Task: estimate the HSEsol result for SbNbO4 (Cmc21) ((001) biaxial strain, ε∥ = +1.6%, ε⊥ = 0).
Answer: theoretical smallest direct gap 3.559 eV
In experiments on unstrained SbNbO4 (Pna21), the band gap is 3.1 eV (powder).

Task: estimate the Hartree-Fock result for In5P4Sb (Cm).
Answer: theoretical smallest direct gap 5.873 eV

Q: What does DFT (PBEsol) give for Pb3SnS4 (Amm2)?
A: The theoretical smallest direct gap is 0.795 eV.

Q: What does revM06 give for KNa2POS3 (Cm) ((001) plane strained biaxially by +3%)?
A: The theoretical smallest direct gap is 6.019 eV.

Q: What does WC give for CdSnSiO5 (C2/c) (-2.4% uniaxial strain along [001], other dimensions held)?
A: The theoretical smallest direct gap is 2.469 eV.

Task: estimate the HSE06 hybrid DFT result for In3AlP3Sb (Pmm2) (+1% biaxial strain in the (100) plane).
Answer: theoretical smallest direct gap 1.055 eV, energy relative to the unstrained cell 2.158 meV/atom and mean in-plane stress, positive in tension 1.299 GPa

Q: What does mBJ give for α-PbO2 (+1.2% [001]/[100] shear strain) (remark: doubtful: the gap is so narrow that the bands may be crossed or inverted)?
A: The theoretical smallest direct gap is 0.077 eV.

Task: estimate the TPSS result for CsRbLi4I6 (C2/m).
Answer: theoretical smallest direct gap 3.992 eV

Q: What does HSE06 hybrid DFT give for B-type Sc2O3 (C2/m) (uniaxial [001] strain of -1.5%)?
A: The theoretical smallest direct gap is 5.534 eV.
In the lab, unstrained Sc2O3 (Ia-3) shows an optical gap of 5.65 eV (polycrystal, Tauc analysis of the UV absorption edge).

Q: What does HSE06 hybrid DFT give for CsK2RhCl6 (R-3) (at 6 GPa)?
A: The theoretical smallest direct gap is 3.677 eV.

Task: estimate the r2SCANh result for PbCd3Se4 (Cm).
Answer: theoretical smallest direct gap 2.308 eV

Task: estimate the SCAN0 result for cubic BP (uniaxial [001] strain of -2.4%).
Answer: theoretical smallest direct gap 5.002 eV, energy relative to the unstrained cell 7.524 meV/atom and uniaxial stress, positive in tension -8.596 GPa
In the lab, BP (F-43m) shows a smallest direct gap of 4.25 eV (film, photo- and electroreflectance).